DFT results

With PBEsol, we obtain for MoNa2O4 [C2/m, monoclinic] an atomic volume of 14.4 Å³ per atom. In the lab, MoNa2O4 (Fd-3m) shows a volume of 13.50 Å³/atom (298 K, diffraction). With r2SCAN, we obtain for Ni3EuNdAs4 [P4mm, tetragonal] (remark: 4f moments left out) a net spin moment of 0.00 μB per atom.